Calculations on Ga<sub>4</sub>As<sub>2</sub>PBi [P-42m, tetragonal] with GFN1-xTB (tight binding) yield a shear modulus (VRH average) of 23.60 GPa, an E<sub>Hill</sub> of 61.36 GPa, a max. Γ phonon freq. (computed cell) of 249.3 cm-1, a formation energy referenced to the P-43m phases of Ga<sub>4</sub>As<sub>3</sub>Bi and Ga<sub>4</sub>P<sub>3</sub>Bi of -7.354 meV/atom, a Poisson's ratio (Hill) of 0.300 and an isotropic aggregate V<sub>P</sub> of 3.991 km s⁻¹.
With DFT (PBEsol), we obtain for Yb<sub>2</sub>AgAuIn<sub>4</sub> [Amm2, orthorhombic] a shear modulus (VRH average) of 33.37 GPa, an E<sub>Hill</sub> of 85.95 GPa, a max. Γ phonon freq. (computed cell) of 157.1 cm-1, a formation energy referenced to the Cmcm phases of YbAuIn<sub>2</sub> and YbAgIn<sub>2</sub> of 2.509 meV/atom, a Poisson's ratio (Hill) of 0.288 and an isotropic aggregate V<sub>P</sub> of 3.322 km s⁻¹.
As measured, FeVO4 (P-1) has an ordered moment of 4.51 μB (for Fe, the largest of three sites, along the ellipse's major axis, at 2 K, by neutron diffraction). Calculations on wolframite-type FeVO4 [P2/c] with DFT (PBEsol) (remark: not the ground state) yield a shear modulus (VRH average) of 58.67 GPa, an E<sub>Hill</sub> of 158.7 GPa, a maximum local spin moment of 3.638 μB, a Poisson's ratio (Hill) of 0.352, an isotropic aggregate V<sub>P</sub> of 7.285 km s⁻¹ and a S-wave velocity of the polycrystalline material of 3.478 km s⁻¹.
Calculations on Cs2Rb2TeSe [Imma] with DFT (PBEsol) yield a shear modulus (VRH average) of 5.48 GPa, an E<sub>Hill</sub> of 14.45 GPa, a max. Γ phonon freq. (computed cell) of 94.89 cm-1, a formation energy referenced to the P4/nmm phases of CsRbTe and CsRbSe of 5.428 meV/atom, a Poisson's ratio (Hill) of 0.319 and an isotropic aggregate V<sub>P</sub> of 2.373 km s⁻¹.
With PET-OMat-S (machine-learned potential), we obtain for Hf<sub>2</sub>CoN<sub>2</sub> [I4/mmm, tetragonal] a shear modulus (VRH average) of 141.5 GPa, an E<sub>Hill</sub> of 354.2 GPa, a single-crystal elastic constant C11 of 435.1 GPa, a single-crystal elastic constant C12 of 168.8 GPa, a single-crystal elastic constant C13 of 123.9 GPa and a single-crystal elastic constant C33 of 437.9 GPa.
Calculations on RuBiAs [P2<sub>1</sub>/c, monoclinic] with SevenNet-0 (machine-learned potential) yield a shear modulus (VRH average) of 19.32 GPa, an E<sub>Hill</sub> of 54.24 GPa, a Poisson's ratio (Hill) of 0.403, an isotropic aggregate V<sub>P</sub> of 3.479 km s⁻¹, a S-wave velocity of the polycrystalline material of 1.400 km s⁻¹ and a Debye temperature from elastic constants of 169.5 K.
Calculations on Cs<sub>3</sub>IrH<sub>6</sub> [Fm-3m, cubic] with DFT (PBEsol) yield a shear modulus (VRH average) of 12.93 GPa, an E<sub>Hill</sub> of 32.82 GPa, a single-crystal elastic constant C11 of 45.56 GPa, a single-crystal elastic constant C12 of 12.85 GPa and a single-crystal elastic constant C44 of 11.04 GPa.
Calculations on Ni2Fe2Co2Pd [Pm] with SevenNet-l3i5 (machine-learned potential) yield a shear modulus (VRH average) of 61.08 GPa, an E<sub>Hill</sub> of 155.4 GPa, a max. Γ phonon freq. (computed cell) of 370.2 cm-1, a formation energy referenced to the R3m phases of Ni<sub>2</sub>Fe<sub>2</sub>Co<sub>3</sub> and Ni<sub>2</sub>Fe<sub>2</sub>Pd<sub>3</sub> of 38.22 meV/atom, a Poisson's ratio (Hill) of 0.272 and an isotropic aggregate V<sub>P</sub> of 4.659 km s⁻¹.
With MACE-MPA-0 (machine-learned potential), we obtain for Sc<sub>2</sub>Ta<sub>3</sub>C<sub>4</sub> [C2/m, monoclinic] a shear modulus (VRH average) of 130.1 GPa, an E<sub>Hill</sub> of 321.3 GPa, a Poisson's ratio (Hill) of 0.235, an isotropic aggregate V<sub>P</sub> of 6.176 km s⁻¹, a S-wave velocity of the polycrystalline material of 3.634 km s⁻¹ and a Debye temperature from elastic constants of 513.2 K.
Calculations on Ti<sub>7</sub>Co<sub>6</sub> [R-3m, rhombohedral] with EAM (force field) (remark: doubtful: it relaxed to a cell whose proportions differ from the given one's by over 8%) yield a shear modulus (VRH average) of 44.12 GPa, an E<sub>Hill</sub> of 119.7 GPa, a single-crystal elastic constant C11 of 220.4 GPa, a single-crystal elastic constant C12 of 106.7 GPa, a single-crystal elastic constant C13 of 91.00 GPa and a single-crystal elastic constant C33 of 236.8 GPa.
With MACE-MPA-0 (machine-learned potential), we obtain for TiW5PtAl [Pmm2] a shear modulus (VRH average) of 119.4 GPa, an E<sub>Hill</sub> of 315.5 GPa, a max. Γ phonon freq. (computed cell) of 339.2 cm-1, a Poisson's ratio (Hill) of 0.321, an isotropic aggregate V<sub>P</sub> of 5.373 km s⁻¹ and a S-wave velocity of the polycrystalline material of 2.756 km s⁻¹.
Calculations on Sr<sub>2</sub>Zr<sub>2</sub>Sb<sub>2</sub>OF<sub>2</sub> [I4/mmm, tetragonal] with SevenNet-0 (machine-learned potential) yield a shear modulus (VRH average) of 31.87 GPa, an E<sub>Hill</sub> of 83.74 GPa, a single-crystal elastic constant C11 of 181.1 GPa, a single-crystal elastic constant C12 of 97.86 GPa, a single-crystal elastic constant C13 of 47.03 GPa and a single-crystal elastic constant C33 of 62.25 GPa.
Calculations on Cs<sub>3</sub>RbSn<sub>4</sub>Bi<sub>4</sub> [Cm, monoclinic] with PET-OMat-S+D3(BJ) (machine-learned potential) yield a shear modulus (VRH average) of 8.86 GPa, an E<sub>Hill</sub> of 23.28 GPa, a max. Γ phonon freq. (computed cell) of 143.1 cm-1, a formation energy referenced to the P63mc phases of CsSnBi and RbSnBi of 0.413 meV/atom, a Poisson's ratio (Hill) of 0.314 and an isotropic aggregate V<sub>P</sub> of 2.364 km s⁻¹.
Calculations on KSnF<sub>3</sub> (potassium trifluorostannate(II)) [R-3, rhombohedral] with SevenNet-0 (machine-learned potential) yield a shear modulus (VRH average) of 7.46 GPa, an E<sub>Hill</sub> of 18.91 GPa, a single-crystal elastic constant C11 of 34.58 GPa, a single-crystal elastic constant C12 of 17.49 GPa, a single-crystal elastic constant C13 of 4.97 GPa and a single-crystal elastic constant C33 of 14.76 GPa.
With PET-MAD-S 1.6+D3(BJ) (machine-learned potential), we obtain for Ca<sub>2</sub>Sn<sub>2</sub>Se<sub>3</sub>S [I4/mmm, tetragonal] a shear modulus (VRH average) of 30.01 GPa, an E<sub>Hill</sub> of 76.43 GPa, a max. Γ phonon freq. (computed cell) of 197.6 cm-1, a formation energy referenced to the P4/mmm phases of CaSnS<sub>2</sub> and CaSnSe<sub>2</sub> of 4.263 meV/atom, a Poisson's ratio (Hill) of 0.274 and an isotropic aggregate V<sub>P</sub> of 4.507 km s⁻¹.
With optB88-vdW, we obtain for AgAu<sub>3</sub>Sn<sub>4</sub>Sb<sub>4</sub> [P-43m, cubic] a shear modulus (VRH average) of 7.93 GPa, an E<sub>Hill</sub> of 22.84 GPa, a max. Γ phonon freq. (computed cell) of 121.2 cm-1, a formation energy referenced to the F-43m phases of AgSnSb and AuSnSb of 0.730 meV/atom, a Poisson's ratio (Hill) of 0.441 and an isotropic aggregate V<sub>P</sub> of 2.985 km s⁻¹.